{"compound": "NbAuAl", "space_group": "P63/mmc", "method": "r²SCAN", "a [Å]": 4.438, "length of lattice vector c [Å]": 5.876, "theoretical density [g/cc]": 10.50, "avg. NN distance rNN [Å]": 2.688}
{"compound": "Co2VTa", "space_group": "P2_1/m, no. 11", "system": "pressurized to 8 GPa", "method": "r²SCAN", "a [Å]": 4.787, "lattice parameter b [Å]": 3.822, "length of lattice vector c [Å]": 5.770, "theoretical density [g/cc]": 11.57, "avg. NN distance rNN [Å]": 2.394, "minimum first-shell coordination distance d_min of Ta [Å]": 2.465}
{"compound": "Co13Rh3", "space_group": "Cmm2, no. 35", "method": "PBEsol", "a [Å]": 5.060, "lattice parameter b [Å]": 8.054, "length of lattice vector c [Å]": 8.673, "theoretical density [g/cc]": 10.10, "avg. NN distance rNN [Å]": 2.446, "minimum first-shell coordination distance d_min of Rh [Å]": 2.477}
{"compound": "FeRuBa2O6", "space_group": "Fm-3m, no. 225", "method": "r²SCAN", "a [Å]": 8.035, "theoretical density [g/cc]": 6.755, "avg. NN distance rNN [Å]": 2.158, "minimum first-shell coordination distance d_min of Ba [Å]": 2.841, "distance from barium to the furthest atom in its first coordination sphere [Å]": 2.841}
{"compound": "Mn2TiSe6", "space_group": "P-3m1, no. 164", "system": "pressurized to 3 GPa", "method": "r2SCAN+rVV10", "a [Å]": 3.520, "length of lattice vector c [Å]": 16.74, "theoretical density [g/cc]": 5.839, "avg. NN distance rNN [Å]": 2.487, "minimum first-shell coordination distance d_min of Ti [Å]": 2.537, "distance from titanium to the furthest atom in its first coordination sphere [Å]": 2.537}
{"compound": "TiSn4S8Se2", "space_group": "C2/m", "method": "r2SCAN+D3(BJ)", "a [Å]": 22.63, "lattice parameter b [Å]": 3.638, "length of lattice vector c [Å]": 8.672, "theoretical density [g/cc]": 4.503, "avg. NN distance rNN [Å]": 2.543, "∠(a, c) of the conventional cell [degrees]": 104.6}
{"compound": "Cu2CoLa6Ba3", "space_group": "P-31m, no. 162", "method": "r²SCAN", "a [Å]": 7.402, "length of lattice vector c [Å]": 9.870, "theoretical density [g/cc]": 5.076, "avg. NN distance rNN [Å]": 3.159}
{"compound": "Rb2I3BrF2", "space_group": "I4mm", "method": "HSE06", "a [Å]": 5.997, "length of lattice vector c [Å]": 15.88, "theoretical density [g/cc]": 3.893, "avg. NN distance rNN [Å]": 2.581}
{"compound": "MoV2O8", "space_group": "Cmm2, no. 35", "system": "+0.75% uniaxial deformation along [100]", "method": "r²SCAN", "a [Å]": 3.682, "lattice parameter b [Å]": 19.17, "length of lattice vector c [Å]": 4.057, "theoretical density [g/cc]": 3.779, "avg. NN distance rNN [Å]": 1.732, "minimum first-shell coordination distance d_min of Mo [Å]": 1.703, "observed": "MoV2O8 (Cmm2): a = 3.62, b = 19.4, c = 4.13 Å (diffraction, on the paper's own axes)"}
{"compound": "Zr3CdO", "space_group": "Cmcm, no. 63", "method": "r²SCAN", "a [Å]": 3.382, "lattice parameter b [Å]": 11.61, "length of lattice vector c [Å]": 9.283, "theoretical density [g/cc]": 7.327, "avg. NN distance rNN [Å]": 2.421}
{"compound": "alpha-NbO2", "system": "pressurized to 3 GPa", "method": "HSE06", "a [Å]": 13.65, "length of lattice vector c [Å]": 5.920, "theoretical density [g/cc]": 6.018, "avg. NN distance rNN [Å]": 1.942, "minimum first-shell coordination distance d_min of O [Å]": 1.909, "distance from oxygen to the furthest atom in its first coordination sphere [Å]": 2.157, "observed": "NbO2 (I41/a) at ambient pressure: density = 5.9 g/cm³ (X-ray); NbO2 (tetragonal, I41/a) at ambient pressure: a = 13.71, c = 5.985 Å (superstructure cell of rutile type)"}
{"compound": "Fe2Ni9As", "space_group": "P4/mmm", "system": "at 5 GPa", "method": "PBEsol", "a [Å]": 3.481, "length of lattice vector c [Å]": 10.44, "theoretical density [g/cc]": 9.382, "avg. NN distance rNN [Å]": 2.444, "minimum first-shell coordination distance d_min of Ni [Å]": 2.440, "distance from nickel to the furthest atom in its first coordination sphere [Å]": 2.493}
{"compound": "Ruddlesden-Popper ZrBa2O4", "space_group": "I4/mmm, no. 139", "method": "HSE06", "a [Å]": 4.186, "length of lattice vector c [Å]": 13.42, "theoretical density [g/cc]": 6.070, "avg. NN distance rNN [Å]": 2.249, "minimum first-shell coordination distance d_min of O [Å]": 2.093, "distance from oxygen to the furthest atom in its first coordination sphere [Å]": 2.109, "observed": "a = 4.205, c = 13.587 Å (diffraction)"}
{"compound": "chalcopyrite InAgTe2", "system": "pressurized to 1 GPa", "method": "HSE06", "a [Å]": 6.478, "length of lattice vector c [Å]": 12.73, "theoretical density [g/cc]": 5.942, "avg. NN distance rNN [Å]": 2.786, "minimum first-shell coordination distance d_min of Ag [Å]": 2.783, "distance from silver to the furthest atom in its first coordination sphere [Å]": 2.783, "observed": "InAgTe2 (I-42d) at ambient pressure: a = 6.419, c = 12.58 Å; InAgTe2 (chalcopyrite, I-42d) at ambient pressure: density = 6.08 g/cm³"}
{"compound": "Sc2Te3", "space_group": "Fddd, no. 70", "system": "pressurized to 1 GPa", "method": "HSE06", "a [Å]": 8.226, "lattice parameter b [Å]": 11.62, "length of lattice vector c [Å]": 24.59, "theoretical density [g/cc]": 5.343, "avg. NN distance rNN [Å]": 2.894, "minimum first-shell coordination distance d_min of Sc [Å]": 2.890, "observed": "Sc2Te3 (Fddd): a = 8.222, b = 11.629, c = 24.608 Å (298 K, diffraction, on the paper's own axes); Sc2Te3 (phase not stated) at ambient pressure: density = 5.29 g/cm³"}
{"compound": "V3Mo4", "space_group": "I4/mmm", "method": "r²SCAN", "a [Å]": 3.077, "length of lattice vector c [Å]": 21.51, "theoretical density [g/cc]": 8.751, "avg. NN distance rNN [Å]": 2.658, "minimum first-shell coordination distance d_min of V [Å]": 2.650, "distance from vanadium to the furthest atom in its first coordination sphere [Å]": 2.673}